Sc₄SeS₅, neutral S vacancy defect (site 3 of 5) in a sheet, 30 atoms per supercell / optB88-vdW (remark: doubtful) / ionization energy 5.36 eV
GeSi2 in C2/c, (001) surface, 6.5 Å film, hydrogen-capped / BLYP / ionization energy 4.54 eV
cubic Cs₂SnBr₆(1 1 1) surface, 6.2 Å thick film / PBEsol / ionization energy 6.31 eV
In₄Te₂SeS, sheet / HSE06 (remark: doubtful) / ionization energy 5.60 eV
ZrTiO₄(0 1 0) surface in #18, 5.1 Å thick film / PBE / ionization energy 6.69 eV
Cd2ZnS2Se in P3m1, (11-20) surface, 4.1 Å film / AM05 / ionization energy 5.84 eV
wurtzite AlN(112̄0) surface in #186, 9.4 Å thick film / PBEsol / ionization energy 5.90 eV; vs lab value: AlN (P63mc): ionisation energy 9.5 eV (air-exposed epitaxial film, unchanged after sputter and anneal, synchrotron ARUPS)
baddeleyite-type TiO₂(0 0 1) surface in #14, 4.9 Å thick film / LDA+U (remark: doubtful: the cells may differ in a second way, such as a distortion that only some of them made, so their differences needn't come from the stated change) / ionization energy 7.52 eV; vs lab value: TiO2 (P42/mnm): ionisation energy 7.36 eV (single crystal, (001) face, photoelectron spectroscopy)
In₄AlP₄Sb(1 0 0) surface in #82, 18.7 Å thick film / PBEsol / ionization energy 4.65 eV
Bi₃SbSe₆, sheet / PBEsol (remark: doubtful) / ionization energy 5.75 eV
SnGeS₂Se₂ in #6, sheet, 2-layer / revPBE+D3(BJ) (remark: doubtful) / ionization energy 5.58 eV
HfZrO₄(1 1 0) surface in #88, 3.6 Å thick film / PBEsol / ionization energy 6.13 eV
hexagonal Gd₂O₃(0001) surface, 17.5 Å thick film / PBEsol / ionization energy 5.85 eV
In5As2Sb3 in I-4m2, (100) surface, 4.6 Å film / LAK / ionization energy 4.96 eV
SnS(0 1 0) surface in #62, 4.0 Å thick film / MS2 / ionization energy 5.27 eV; vs lab value: SnS (Pnma): ionisation energy 4.71 eV (single crystal, 300 K, XPS)
Sb₂Se₃ in #62, sheet, 1L / LDA / ionization energy 5.47 eV; vs lab value: Sb2Se3 (orthorhombic, Pbnm setting, Pnma): ionisation energy 5.13 eV ((100) face, XPS valence band edge and secondary electron cut-off)
ScAlO₃(0 0 1) surface in #12, 19.2 Å thick film / PBE / ionization energy 6.06 eV
W₂MoS₆ in #8, sheet, 1L / PBE+D3(BJ) / ionization energy 5.77 eV
SrH₂(1 1 0) surface in #225, 10.4 Å thick film / PBE+D4 / ionization energy 3.15 eV
TaVO₅(1 0 0) surface in #31, 5.6 Å thick film / PBEsol / ionization energy 6.55 eV
PtPdSe4 in P21/c, (010) surface, 5.9 Å film / PBE / ionization energy 5.23 eV
rhombohedral Al₄C₃(112̄0) surface, 6.6 Å thick film / B3LYP / ionization energy 5.29 eV
InAlBi2 in R-3m, (11-20) surface, 4.3 Å film / LDA / ionization energy 4.66 eV
KY₂AgO₄(0 1 0) surface in #12, 6.8 Å thick film / PBE / ionization energy 4.01 eV